Formula & Symmetry & Case & experiment & Method & Remark & Result \\
\hline
Nb$_{3}$W$_{2}$ & R-3m & - & - & DFT (LDA) & - & volume 16.2 Å³ per atom \\
InAlN2 & R3m & -1.6% biaxial strain in the (10-10) plane & Al0.5In0.5N (alloy, wurtzite, P63mc): optical gap = 2.56 eV (film, sputtered on sapphire, degenerate n-type 10^20-10^21 cm-3, Burstein-Moss shifted) & hybrid DFT (HSE06) & - & calculated band gap 2.01 eV \\
HfRu2TiO8 & Cmm2 & - & - & DFT-PBEsol & - & energy of formation -2.17 eV per atom \\
CuGaSnTe4 & I-4 & - & - & MACE-MPA-0 (machine-learned potential) & without LO-TO splitting & top optical phonon 183 cm⁻¹ \\
B$_{2}$AsN & P-4m2 & under biaxial strain of +1.5% in the (001) plane & - & GFN1-xTB (tight binding) & - & volume 9.8 Å³ per atom \\
Mg$_{3}$Hg$_{2}$Se$_{5}$ & I-4m2 & - & - & PET-MAD-S 1.6 (machine-learned potential) & - & energy of formation -0.98 eV per atom \\
In$_{2}$Ga$_{3}$AlAs$_{6}$ & P3m1 & - & - & DFT-PBEsol & doubtful & lattice thermal conductivity along the c axis at 300 K 9.620 W/(m K) \\
pyrophyllite dehydroxylate (Al$_{2}$Si$_{4}$O$_{11}$) & - & - & - & r2SCAN+D3(BJ) & - & calculated smallest direct gap 4.967 eV \\
MoPt3Al2 & P4/mmm & - & - & SevenNet-l3i5 (machine-learned potential) & - & bulk modulus 179 GPa \\
Fr3CsBr4I4 & Amm2 & - & - & SOGGA & without LO-TO splitting & top optical phonon 198 cm⁻¹ \\
Cd2V2O7 & C2/m & - & - & M08-SO & - & calculated smallest direct gap 7.397 eV \\
RbMgSbI$_{6}$ & P312 & at 6 GPa & - & BEEF-vdW & - & volume 36.5 Å³ per atom \\
VRhCoZn & I-4m2 & at 20 GPa & - & hybrid DFT (HSE06) & - & lowest optical phonon at the zone centre (negative if imaginary) 210.7 cm⁻¹ \\
CdAlSbTe & R3m & lattice fixed to that of ZnAlSbTe & - & GW (G₀W₀@r2SCAN) & - & calculated smallest direct gap 2.559 eV \\
Al$_{3}$PSb$_{2}$ & P3m1 & - & - & DFT (r2SCAN) & - & lowest optical phonon at the zone centre (negative if imaginary) 38.88 cm⁻¹; mean lattice thermal conductivity at 300 K 24.87 W/(m K); lattice thermal conductivity across the c axis at 300 K 28.56 W/(m K); mean lattice thermal conductivity at 300 K with a single isotope of each element 25.35 W/(m K) \\
Ba$_{2}$MgAu & P4/mmm & - & - & hybrid DFT (HSE06) & - & density of states within about 0.2 eV of the Fermi level 0.890 states/eV per atom; mean Fermi velocity 3.636 10⁵ m/s; shear modulus (Hill average) 11.68 GPa; Young's modulus (Hill average) 29.67 GPa; elastic constant C11 40.03 GPa; elastic constant C12 12.08 GPa \\
Zr$_{3}$CoNi$_{2}$Si$_{3}$ & P-62m & - & - & hybrid DFT (HSE06) & - & calculated band gap 0.00 eV \\
SnGe$_{7}$C$_{2}$ & I-4m2 & under biaxial strain of +2% in the (100) plane & - & hybrid DFT (HSE06) & - & volume 19.5 Å³ per atom \\
KGeP & P3m1 & - & - & DFT-PBEsol & - & calculated smallest direct gap 0.810 eV \\
Zr$_{2}$TaNb$_{5}$O$_{12}$ & P1 & - & - & hybrid DFT (HSE06) & - & calculated smallest direct gap 2.186 eV \\
zinc blende ZnTe & - & under biaxial strain of -1.5% in the (001) plane & unstrained ZnTe (F-43m): volume = 28.22 Å³/atom (diffraction) & mBEEF & - & volume 28.7 Å³ per atom \\
Ti$_{3}$Pt$_{2}$PdGa$_{2}$Al & Amm2 & - & - & hybrid DFT (HSE06) & - & energy of formation -0.91 eV per atom \\
NaLi3Be2Te2S2 & Cm & - & - & optPBE-vdW & doubtful & hole mass (harmonic mean over directions) 0.582 m_e \\
BaPbF6 & R-3 & - & - & DFT (r2SCAN) & - & static permittivity 9.6 \\